Simulation summary

At the MACE-MPA-0 (machine-learned potential) level, Y2Ta2O9 in C2/m shows a lowest optical phonon frequency at Γ (imaginary shown as negative) of -432.8 cm⁻¹.
At the DFT (r2SCAN) level, GaAl4P5 in Imm2 (+0.5% uniaxial strain along [010]) shows a theoretical minimum direct energy gap of 1.920 eV.
According to DFT (PBEsol), LiAu₂ in P3̄m1, No. 164 has a bulk modulus B of 109 GPa.
At the DFT (PBEsol) level, Mg3Ag13 in P4mm (-1% biaxial strain in the (001) plane) shows a volume of 16.7 Å3/atom.
According to SevenNet-0 (machine-learned potential), HfZr₂GeO₈ in Cm, No. 8 has a formation energy from the elements of -2.94 eV/atom.
According to PET-MAD-S 1.6 (machine-learned potential), B5N2Sb2As in C2 (remark: without LO-TO splitting) has an ω_max(Γ) of 864 cm⁻¹.
At the PBE+U level, Sr₄Cr₂O₇ in Cmce, No. 64 shows a theoretical band gap on the k-point mesh, which may exceed the true gap (0 if below 0.1 eV) of 1.46 eV.
At the DFT (PBE) level, YSc2N3 in C2/m shows a bulk modulus B of 181 GPa.
At the DFT (PBE) level, Pb₂TiSnO₆ in Fm3̄m, No. 225 (+3% uniaxial strain along [001]) shows a crystal density of 8.382 g/cm3, an average nearest-neighbour interatomic distance of 2.158 Å, a minimum distance from Sn to its nearest neighbors of 2.059 Å, a d_max from Sn to its first coordination shell of 2.125 Å and an average strain perpendicular to the loading direction of -0.815 %.
At the GW (G0W0@PBEsol) level, ordered Ge₀.₅Si₀.₅O₂ in Cmmm, No. 65 (+3% biaxial strain in the (001) plane, other dimensions held) shows a theoretical minimum direct energy gap of 4.776 eV.
According to PBE+D3(BJ), B1 lithium bromide has a Hill-averaged shear modulus G_H of 23.76 GPa, a Young's modulus (Voigt–Reuss–Hill average) of 57.24 GPa, an elastic modulus C11 of 66.27 GPa, an elastic modulus C12 of 15.32 GPa and an elastic modulus C44 of 22.67 GPa. When LiBr (Fm-3m) is measured, the shear modulus is 14.7 GPa (rock salt, 300 K, Hill average of single-crystal elastic constants, ultrasonic pulse), the Young's modulus is 37.67 GPa (NaCl structure, polycrystal, 298 K, Voigt-Reuss-Hill average of single-crystal constants, from single-crystal elastic constants), the C11 is 39.4 GPa (rocksalt), the C12 is 18.8 GPa (rock salt, single crystal) and the C44 is 19.3 GPa (295 K).
According to DFT (r2SCAN), MnFeCo3Ni3 in P4mm has a near-Fermi-level density of states (DOS, window half-width ≈ 0.2 eV) of 0.646 states/eV per atom, a spin polarisation of the electronic states near the Fermi level of -53.30 % and a maximum site-projected spin moment of 3.328 μB.
At the DFT (PBE) level, ZrV2N3 in C2/m (remark: doubtful: the run may have ended in a false, metastable or unconverged electronic or spin state) shows a near-Fermi-level density of states (DOS, window half-width ≈ 0.4 eV) of 0.674 states/eV per atom and a maximum site-projected spin moment of 0.000 μB.
At the DFT (r2SCAN) level, HfSnSi₂O₈ in Pm, No. 6 shows a theoretical minimum direct energy gap of 3.016 eV.
At the PET-MAD-S 1.6+D3(BJ) (machine-learned potential) level, WMoSSe₃ in Pmn2₁, No. 31 shows a bulk modulus B of 43 GPa.
According to DFT (PBE), hexagonal diamond tin has a volume of 36.7 Å3/atom. In experiments on Sn (I41/amd), the volume is 27.05 Å³/atom (diffraction).